Calculated properties

[revPBE] orthorhombic Ba3Dy2P4S16 (Pbcn): lattice constant a = 19.820 Å, lattice constant b = 10.606 Å, lattice constant c = 12.990 Å [measured: a = 19.112, b = 10.265, c = 12.602 Å (293 K, diffraction, on the paper's own axes)]
[r²SCAN] A15 V3Ir: lattice constant a = 4.765 Å [measured: a = 4.785 Å (Cr3Si type)]
[LDA] phenacite-type Li2MoO4: lattice constant a = 14.028 Å, lattice constant c = 9.359 Å [measured: a = 14.24 Å]
[r2SCAN+rVV10] K2ReH9 (P-62m): lattice constant a = 9.429 Å, lattice constant c = 5.443 Å [measured: a = 9.61, c = 5.51 Å (single crystal, X-ray diffraction)]